Simulation summary

| Compound | Space group | Case | expt. | Theory | Remark | Result |
|---|---|---|---|---|---|---|
| Nb2NiAl3 | P63/mmc | -1.2% biaxial strain in the (10-10) plane | - | r2SCAN meta-GGA | - | lattice parameter c 7.694 Å; ρ 6.217 g/cm³; mean distance to the closest neighbouring atom 2.543 Å; distance from nickel to the closest atom in its first coordination shell 2.426 Å; d_max from Ni to its first coordination shell 2.438 Å; out-of-plane strain normal to (10-10) 0.645 % |
| chalcopyrite AgGaS2 | I-42d, #122 | +2% [100] uniaxial strain | unstrained AgGaS2 (I-42d): a = 5.74, c = 10.27 Å (experiment); unstrained AgGaS2 (chalcopyrite, I-42d): density 4.72 g/cm³ (X-ray) | HSE06 hybrid DFT | - | lattice parameter c 10.35 Å; ρ 4.605 g/cm³; mean distance to the closest neighbouring atom 2.361 Å; distance from gallium to the closest atom in its first coordination shell 2.289 Å; d_max from Ga to its first coordination shell 2.293 Å; mean strain normal to the load axis -0.796 % |
| Ti2CrIr2CuGa2 | P-4m2, #115 | +1.5% [100] uniaxial strain | - | DFT (PBEsol) | - | lattice parameter c 5.968 Å; ρ 11.14 g/cm³; mean distance to the closest neighbouring atom 2.588 Å; distance from copper to the closest atom in its first coordination shell 2.588 Å; d_max from Cu to its first coordination shell 2.635 Å; mean strain normal to the load axis -0.463 % |
| ordered In0.5Ga0.5As | P3m1, #156 | (10-10)-plane biaxial strain: +1.6% | - | r2SCAN meta-GGA | - | lattice parameter c 20.94 Å; ρ 5.302 g/cm³; mean distance to the closest neighbouring atom 2.543 Å; distance from indium to the closest atom in its first coordination shell 2.602 Å; d_max from In to its first coordination shell 2.678 Å; out-of-plane strain normal to (10-10) -0.977 % |
| TaS2 | R-3m, #166 | -3% [11-20] uniaxial strain | unstrained TaS2 (hexagonal): density 6.86 g/cm³ (298 K) | r2SCAN+D3(BJ) | - | lattice parameter c 18.19 Å; ρ 7.006 g/cm³; mean distance to the closest neighbouring atom 2.453 Å; distance from sulfur to the closest atom in its first coordination shell 2.453 Å; d_max from S to its first coordination shell 2.467 Å; mean strain normal to the load axis 0.601 % |
| urea phase IV (CH4N2O) | - | - | - | rVV10 | - | lattice parameter c 4.709 Å; ρ 1.541 g/cm³; mean distance to the closest neighbouring atom 1.084 Å; distance from nitrogen to the closest atom in its first coordination shell 1.020 Å; d_max from N to its first coordination shell 1.020 Å |
| HfVAg | P4/nmm, #129 | - | - | r2SCAN meta-GGA | doubtful | lattice parameter c 9.723 Å |
| VSn4 | I-42m | +2% uniaxial strain along [100] | - | DFT (PBEsol) | - | lattice parameter c 6.443 Å; ρ 7.374 g/cm³; mean distance to the closest neighbouring atom 2.725 Å; distance from vanadium to the closest atom in its first coordination shell 2.725 Å; d_max from V to its first coordination shell 2.743 Å; mean strain normal to the load axis -0.879 % |
| Zr2W3TiC6 | P4mm, #99 | (100)-plane biaxial strain: -1% | - | r2SCAN meta-GGA | - | lattice parameter c 13.23 Å; ρ 10.72 g/cm³; mean distance to the closest neighbouring atom 2.171 Å; distance from zirconium to the closest atom in its first coordination shell 2.236 Å; d_max from Zr to its first coordination shell 2.263 Å; out-of-plane strain normal to (100) 0.782 % |
| Fe6Cu3PdNi2 | P4/mmm | - | - | DFT (PBEsol) | doubtful | lattice parameter c 21.57 Å |
| Sn5S2Se2Te | R3m | +1.6% biaxial strain in the (10-10) plane | - | HSE06 hybrid DFT | - | lattice parameter c 53.99 Å; ρ 5.611 g/cm³; mean distance to the closest neighbouring atom 2.833 Å; distance from sulfur to the closest atom in its first coordination shell 2.742 Å; d_max from S to its first coordination shell 3.191 Å; out-of-plane strain normal to (10-10) -1.157 % |
| L10 NiPt | P4/mmm | +2.4% biaxial strain in the (100) plane | - | DFT (PBEsol) | - | lattice parameter c 3.662 Å; ρ 15.93 g/cm³; mean distance to the closest neighbouring atom 2.633 Å; distance from nickel to the closest atom in its first coordination shell 2.633 Å; d_max from Ni to its first coordination shell 2.744 Å; out-of-plane strain normal to (100) -1.734 % |